Calculated properties

compound & space group & case & method & remark & result & experimental value \\
\hline
ordered In$_{0.5}$Al$_{0.5}$Sb & P-4m2 & neutral Al vacancy, supercell of 32 atoms & DFT-LDA & - & calculated largest spacing between adjacent energy levels near the Fermi level 0.378 eV; calculated energy gap between occupied and unoccupied states 0.000 eV & - \\
NaGe3P3 & Pmc21 & - & DFT (PBEsol) & - & calculated largest spacing between adjacent energy levels near the Fermi level 1.041 eV; calculated energy gap between occupied and unoccupied states 1.041 eV & band gap 2.06 eV (powder, diffuse reflectance) \\
LaYHf$_{2}$O$_{7}$ & Imma & - & PBE0@PBE & - & calculated largest spacing between adjacent energy levels near the Fermi level 6.180 eV; calculated energy gap between occupied and unoccupied states 6.180 eV & - \\
kyanite (Al$_{2}$SiO$_{5}$) & P-1 & neutral Si vacancy (site 1 of 2), supercell of 32 atoms & r2SCAN meta-GGA & - & calculated largest spacing between adjacent energy levels near the Fermi level 4.157 eV; calculated energy gap between occupied and unoccupied states 1.219 eV & undoped Al2SiO5 (kyanite, P-1): band gap 9.4 eV (300 K, normal-incidence specular reflectance) \\
trisodium antimonide & Cmcm & Bi substituting for Sb, 1-in-8 doping, with -1.2% equibiaxial strain parallel to (11-20) & HSE06@PBE & - & calculated largest spacing between adjacent energy levels near the Fermi level 1.073 eV; calculated energy gap between occupied and unoccupied states 1.073 eV & Na3Sb (hexagonal, P63/mmc): band gap 1.1 eV (n-type photocathode) \\
B$_{2}$AlAsSb$_{2}$ & P3m1 & Ge substituting for As, 1 of 4 replaced & r2SCAN meta-GGA & - & calculated largest spacing between adjacent energy levels near the Fermi level 0.348 eV; calculated energy gap between occupied and unoccupied states 0.000 eV & - \\
InAl$_{2}$N$_{3}$ & Cm & neutral N vacancy (site 3 of 6), supercell of 36 atoms & HSE06 hybrid DFT & - & calculated largest spacing between adjacent energy levels near the Fermi level 2.926 eV; calculated energy gap between occupied and unoccupied states 0.000 eV & - \\
HfTi2VO8 & Pm & neutral Hf-on-Ti antisite (site 2 of 2), 24-atom cell & HSE06 hybrid DFT & doubtful & calculated largest spacing between adjacent energy levels near the Fermi level 2.729 eV & - \\